C19H16N2O4 (P1): theory against experiment

### Volume
| source | value | notes |
|---|---|---|
| r2SCAN+rVV10 | 9.02 Å³/atom | calculated |
| expt. | 9.48 Å³/atom | 298 K, diffraction |